DFT (LDA) run on TiSiS4 (#115) finished: atomic volume = 20.6 Å³ per atom
DFT (PBEsol) run on sphalerite (ZnS) finished: orientationally averaged effective hole mass (harmonic average) = 0.354 m0 [expt.: hole mass = 0.59 m_e (zincblende, 300 K)]
PET-OMAD-S+D3(BJ) (machine-learned potential) run on Al4N3F3 (#5), -1% biaxial strain in the (001) plane finished: strain energy per atom = 2.190 meV per atom, direction-averaged in-plane stress σip (positive for tension) = -3.753 GPa
HSE06@PBE run on CdSnO3 (Pnma) finished: theoretical bandgap = 2.15 eV [expt.: band gap = 3.0 eV (powder)]
DFT (PBEsol) run on In3Ga2AlN6 (Cm) finished: atomic volume = 13.2 Å³ per atom
DFT (PBE) run on TiSnS4, sheet, +1% biaxial strain in its plane finished: mean NN distance = 2.493 angstrom, thickness t measured between outermost atomic centres = 2.871 angstrom, shortest Sn–X distance (X in the first shell) = 2.557 angstrom, maximum distance from Sn to its first-shell neighbors = 2.633 angstrom
DFT (PBE) run on Mn3AgN (#115), -0.5% biaxial strain in the (001) plane finished: net spin moment = 0.00 Bohr magnetons per atom
PET-OMat-S (machine-learned potential) run on InGa2BAs4 (#156) finished: formation energy from the elements = -0.01 eV/atom
PET-OMat-S (machine-learned potential) run on ZrCrN2 (P4/mmm) finished: atomic volume = 10.9 Å³ per atom
DFT (LDA) run on NaTiSSe (#25) finished: density of electronic states g(E) within roughly 0.2 eV on either side of the Fermi level = 0.811 states/eV per atom, spin polarization near the Fermi level = 46.23 %, highest spin moment of any atom = 0.630 μ_B
DFT (PBEsol) run on WN (#186) finished: atomic volume = 11.5 Å³ per atom [expt.: WN (P-6m2): volume = 10.23 Å³/atom (diffraction)]
DFT (PBEsol) run on Rb2PbCl6 (#225) (remark: without LO-TO splitting) finished: highest Γ-point phonon frequency = 271 cm^-1
PBE0 run on rock-salt RbBr finished: theoretical minimum direct band gap = 6.165 eV [expt.: band gap = 7.4 eV (rocksalt)]
PET-OMat-S (machine-learned potential) run on Fe9PtPd2 (#65), +3.6% shear strain between [100] and [010] finished: strain energy per atom = 0.306 meV per atom, shear stress σs = 0.425 GPa
DFT (r2SCAN) run on CoNi3Si8 (Pmmm), -1.5% biaxial strain in the (001) plane finished: atomic volume = 12.5 Å³ per atom
DFT (r2SCAN) run on ordered Cd0.25Zn0.75O (#6), +3% biaxial strain in the (001) plane finished: orientationally averaged effective hole mass (harmonic average) = 0.398 m0
DFT (PBE) run on In4Te (P-421c) finished: theoretical bandgap = 0.00 eV
DFT (PBE) run on TaNbCN (#8), Cm order with 75% unlike pairs finished: atomic volume = 11.2 Å³ per atom
DFT (PBE) run on GeSe, sheet, +2% biaxial strain in its plane finished: lowest q = 0 optical phonon frequency ν_opt (minus sign if imaginary) = 73.63 cm^-1
DFT (PBEsol) run on tistarite (Ti2O3), +3% biaxial strain in the (0001) plane, other dimensions held finished: strain energy per atom = 27.11 meV per atom, direction-averaged in-plane stress σip (positive for tension) = 13.81 GPa
DFT (r2SCAN) run on face-centered cubic Ir finished: atomic volume = 14.2 Å³ per atom [expt.: volume = 14.15 Å³/atom (diffraction)]
RPBE run on ordered Sn0.5Si0.5Se2 (#5) (remark: doubtful: it includes the strain energy of another functional's geometry) finished: formation energy from the elements = -0.24 eV/atom
DFT (PBEsol) run on KRbFBr (#47), at 2 GPa finished: length of lattice vector a = 3.704 angstrom, unit-cell edge length b = 4.864 angstrom, unit cell dimension c = 5.431 angstrom, density = 3.793 g/cm^3, mean NN distance = 3.057 angstrom, shortest K–X distance (X in the first shell) = 3.057 angstrom
DFT (PBE) run on HfSiO4 (#119) (remark: doubtful) finished: orientationally averaged effective hole mass (harmonic average) = 4.746 m0